DFT results

We ran PET-MAD-S 1.6 (machine-learned potential) on orthorhombic InVO₂S₂ in #65 and found that its bulk modulus K is 127 GPa.
We ran PET-OMat-S (machine-learned potential) on monoclinic Au₂Ni₃Sn₂ in #12 and found that its bulk modulus K is 102 GPa.
When hexagonal ordered InSe₀.₅S₀.₅ in #187 is calculated with SevenNet-l3i5+D3(BJ) (machine-learned potential), the bulk modulus K is 34 GPa.
When hexagonal RePd₉ in #187 is calculated with PET-OMat-S (machine-learned potential), the bulk modulus K is 173 GPa.
When tetragonal ordered Hf₀.₅Ti₀.₅N in #123 is calculated with MACE-MPA-0 (machine-learned potential), the bulk modulus K is 267 GPa.
When InB5N5Sb in P3m1 is calculated with rVV10, the bulk modulus K is 88 GPa.
We ran MACE-MPA-0+D3(BJ) (machine-learned potential) on tetragonal ZnLa₂O₄ in #139 and found that its bulk modulus K is 145 GPa.
We ran SevenNet-l3i5 (machine-learned potential) on face-centered cubic Cu and found that its bulk modulus K is 155 GPa. Experiment gives it a bulk modulus of 142 GPa (isothermal).
When trigonal ordered In₀.₅Ga₀.₅Sb in #156 is calculated with PET-MAD-S 1.6 (machine-learned potential), the bulk modulus K is 44 GPa.
When β-NiAl is calculated with LDA, the bulk modulus K is 182 GPa. When it is measured, the bulk modulus is 166 GPa.
When hexagonal ReSSe in #187 is calculated with PBE+D3(BJ), the bulk modulus K is 39 GPa.
When cubic GeSiO₃ in #221 is calculated with revPBE, the bulk modulus K is 197 GPa.
We ran PET-OMAD-S (machine-learned potential) on Al3Ga3WO12 in R3 and found that its bulk modulus K is 213 GPa.
When tetragonal ScBN₂ in #123 is calculated with LDA, the bulk modulus K is 229 GPa.
When orthorhombic Ru₃CoNi₈ in #47 is calculated with PET-OMat-S (machine-learned potential), the bulk modulus K is 199 GPa.
When GaAlO3 in Pm-3m is calculated with PBE, the bulk modulus K is 164 GPa.
We ran EAM (force field) on tetragonal Pt₂Co₃Ni₃ in #99 and found that its bulk modulus K is 201 GPa.
We ran PET-OMAD-S (machine-learned potential) on In3GaSb4 in P3m1 and found that its bulk modulus K is 42 GPa.
When CsW2N6 in Fd-3m is calculated with PET-OMAD-S (machine-learned potential), the bulk modulus K is 86 GPa.
We ran SevenNet-l3i5 (machine-learned potential) on trigonal KTlCl₂ in #164 and found that its bulk modulus K is 16 GPa.
When alpha-quartz SiO2 in P3221 is calculated with MACE-MPA-0 (machine-learned potential), the bulk modulus K is 35 GPa. Experiment gives SiO2 (P3221) a bulk modulus of 38 GPa (quartz, 300 K).
We ran PBEsol on tetragonal Cd₂AsH in #123 and found that its bulk modulus K is 70 GPa.
When orthorhombic Ti₂CoAuP₂ in #31 is calculated with PET-OMat-S (machine-learned potential), the bulk modulus K is 132 GPa.
We ran SevenNet-l3i5 (machine-learned potential) on Mg2SnSiO6 in Cm and found that its bulk modulus K is 85 GPa.
We ran MACE-MPA-0 (machine-learned potential) on cubic TiCrCo₄ in #216 and found that its bulk modulus K is 182 GPa.
We ran PET-OMat-S (machine-learned potential) on rhombohedral ordered Sc₀.₈Al₀.₂N in #166 and found that its bulk modulus K is 199 GPa.
We ran LDA on rhombohedral ordered CdS₀.₅Se₀.₅ in #166 and found that its bulk modulus K is 81 GPa.
When hexagonal GaTe in P63/mmc is calculated with rev-vdW-DF2, the bulk modulus K is 24 GPa. When GaTe (C2/m) is measured, the bulk modulus is 30 GPa (lattice constants under pressure).
When CaMgS2 in R-3m is calculated with PBEsol, the bulk modulus K is 69 GPa.
We ran CHGNet 0.3.0 (machine-learned potential) on rhombohedral Co₂PF in #166 (remark: doubtful: it relaxed to a cell whose proportions differ from the given one's by over 8%) and found that its bulk modulus K is 105 GPa.
We ran PET-OMAD-S (machine-learned potential) on trigonal Cd₅HgS₅Se in #156 and found that its bulk modulus K is 58 GPa.
We ran SevenNet-l3i5+D3(BJ) (machine-learned potential) on trigonal ordered Zr₀.₅Ti₀.₅S₂ in #164 and found that its bulk modulus K is 42 GPa.